crystal  symmetry  expt.  method  mean atomic volume [Å3/atom]
Ba2CuOsO6  I4/mmm  -  r²SCAN  13.3
Ge1 La1 Pt5  R-3m, no. 166  -  r²SCAN  18.0
ZnIn3AsS4  P1  -  r²SCAN  25.7
PbF4  I41/a  PbF4 (I4/mmm): volume 14.48 Å³/atom (diffraction)  r2SCAN+rVV10  12.7
CsNa2FeF6  C2/m  -  r2SCAN+U  19.1
B4 Os4 Y1  P4₂/n, no. 86  -  PBE  12.7
B2 Eu3 O6  C2/m, no. 12  B2 Eu3 O6 (R-3c): volume 13.54 Å³/atom (diffraction)  r²SCAN  13.0
copper hydroxyfluoride (Cu(OH)F)  P2₁/c, no. 14  volume 9.87 Å³/atom (diffraction)  r2SCANh  9.0
O6 Pb3 Te1  C2/m, no. 12  -  r²SCAN  15.7
PbHgO2F2  Fdd2  -  r²SCAN  14.3
CsRh4P12  Im-3  -  PBE  16.1
Mn1 Mo2 O7  P6₃/m, no. 176  -  r2SCAN+U  19.6
inverse spinel cobalt ferrite  P4₁22, no. 91  -  HSE06  10.5
Na3 Rh1 Te6  R-3c, no. 167  -  r2SCAN+rVV10  28.8
calcium hexafluoroplatinate (CaPtF₆)  R-3, no. 148  volume 14.64 Å³/atom (diffraction)  PBE  16.4
rhombohedral perovskite mercury titanate  R3c, no. 161  -  PBE  12.0
Bi6 O7 Se2  C2, no. 5  -  r2SCAN+D4  18.7
As2 Ge1 Te4  C2/m, no. 12  -  r2SCAN+rVV10  28.7
Ba2 Co2 O5  C2/c, no. 15  -  PBE+U  15.1
Cd1 O2 Sr1  R-3m, no. 166  -  HSE06  14.8
In2SiSe4  I222  -  r2SCAN+rVV10  28.8
Cu2 F7 Ti1  P2₁, no. 4  -  r2SCAN+U  12.6
BaSm2CoO5  Immm  volume 14.54 Å³/atom (diffraction)  r2SCAN+U  14.6
Cu2 Ge1 Mn1 Te4  I-4, no. 82  -  r²SCAN  27.9
Be1 Li1 P1 S4  I-4, no. 82  -  PBE  19.5
Ge2 O6 Ti1  Pnnm, no. 58  -  r²SCAN  9.7
Pd1 Sm1 Sn1  P-62m, no. 189  Pd1 Sm1 Sn1 (Pnma): volume 22.48 Å³/atom (diffraction)  PBE  22.9
Cu1 Mn2 Na1 S3  Fmmm, no. 69  -  PBE  20.2
Au1 Cs1 Ga1  Cmce, no. 64  -  r²SCAN  32.8
B1 Cu3 S3  Cmc2₁, no. 36  -  PBE  15.0
Ag1 Li1 O2  C2/m, no. 12  -  PBEsol  10.8
Br2 Cl4 Tc1 V1  C2, no. 5  -  r2SCAN+rVV10  23.8